DFT results

rhombohedral Zr₂NbB₆ [R3̄m, No. 166] by RPA@r2SCAN -> ΔHf -0.96 eV atom⁻¹
AuCuZn4 [C2/m] by PET-OMAD-S (machine-learned potential) -> lowest ω_opt(Γ) (< 0 if imaginary) 86.52 cm-1
triclinic C₁₀H₁₂N₂O₈S₂ [P1̄, No. 2], -1% biaxial strain in the (001) plane by DFT-LDA -> calculated bandgap energy 3.13 eV
orthorhombic Sc₂ZrNiCu₂Al₃ [Amm2, No. 38] by HSE06 hybrid DFT -> calculated bandgap energy 0.00 eV
rhombohedral NpB₂Ge [R3̄m, No. 166] by r2SCAN meta-GGA -> N(E) within ~0.4 eV of EF 0.818 states/eV per atom, DOS spin polarization near EF 54.33 %, max. atomic spin moment ms 3.605 μ_B
orthorhombic CaPb₂Ti₃O₉ [Cmmm, No. 65], at 4.5 GPa by DFT (PBEsol) -> directionally averaged hole effective mass (harmonic mean) 0.598 m0
tetragonal In₂NP [P4/nmm, No. 129], at 2 GPa by vdW-DF -> N(E) within ~0.2 eV of EF 0.334 states/eV per atom
Pt5InAl4 [P4/mmm] by r2SCAN+rVV10 (remark: doubtful: it includes the strain energy of another functional's geometry) -> ΔHf -0.91 eV atom⁻¹
tetragonal ordered In₀.₂Ga₀.₄Al₀.₄P [I4̄m2, No. 119] by HSE06 hybrid DFT -> calculated lowest direct band-gap energy E_dir 2.082 eV
trigonal V₄Mo₃Ru₂ [P3̄m1, No. 164], at 8 GPa by r2SCAN meta-GGA -> N(E) within ~0.2 eV of EF 0.649 states/eV per atom
cubic Mg₂GeSe₄ [Fd3̄m, No. 227] by DFT-LDA -> calculated bandgap energy 0.00 eV; vs measured: Mg2GeSe4 (orthorhombic, Pnma): band gap = 2.02 eV (single crystal)
tetragonal W₄NbMo₅ [P4/mmm, No. 123] by DFT (PBEsol) -> ΔHf -0.04 eV atom⁻¹
monoclinic Ti₄CoNi₃ [Cm, No. 8], Cm order with 25% unlike pairs by DFT (PBEsol) -> V/N 13.1 A^3/atom
tetragonal Ac₂HfN₂O₂ [I4/mmm, No. 139] by revTPSS (remark: doubtful) -> directionally averaged hole effective mass (harmonic mean) 0.353 m0
cubic BiTlF₆ [Fm3̄m, No. 225], -2.4% uniaxial strain along [001] by HLE17 -> directionally averaged hole effective mass (harmonic mean) 0.869 m0
hexagonal LiSr₂AgP₂ [P6̄m2, No. 187] by DFT (PBEsol) -> density 4.397 g cm⁻³, mean nearest-neighbor separation 2.748 Å, a-axis lattice constant 4.357 Å, cell length c 8.087 Å, mean bond length between the Sr site and its 12 nearest neighbours 3.227 Å
Ta4SnC2As [P-6m2] by HSE06 hybrid DFT (remark: without LO-TO splitting) -> highest Γ-point phonon frequency 664 cm-1
monoclinic Co₂CuIn₄ [C2/m, No. 12] by DFT (PBEsol) -> ΔHf 0.19 eV atom⁻¹
L12 Fe₃Ge, +2% uniaxial strain along [001] by HSE06 hybrid DFT -> magnetic moment 2.07 Bohr magnetons per atom; vs measured: unstrained Fe3Ge (Pm-3m): net moment = 1.65 μB/atom (by magnetisation measurements)
CrB-type LaGa [Cmcm] by HISS -> V/N 28.5 A^3/atom
Re4Se3Te5 [Cm] by r2SCAN+rVV10 -> density 9.555 g cm⁻³, mean nearest-neighbor separation 2.579 Å, a-axis lattice constant 28.20 Å, b lattice parameter 3.292 Å, cell length c 6.215 Å, conventional unit cell angle β 102.7 °
monoclinic Mg₆Cd₂Zn₄Te₃Se₉ [Pm, No. 6] by r2SCAN meta-GGA -> E_onset (α = 10 μm⁻¹) 3.239 eV, power reflection coefficient at 589 nm 19.67 %, optical constant n at 589 nm 2.590, k (589 nm) 0.092, optical constant n at 193 nm 2.217, k (193 nm) 1.936
stibivanite-2M (Sb₂VO₅), no spin by DFT (PBEsol) -> energy difference E − EFM (reference initialized as FM) 127.4 meV per V atom
Fe4Ni2InGa [P-4m2] by DFT (PBEsol) -> magnetic moment 1.21 Bohr magnetons per atom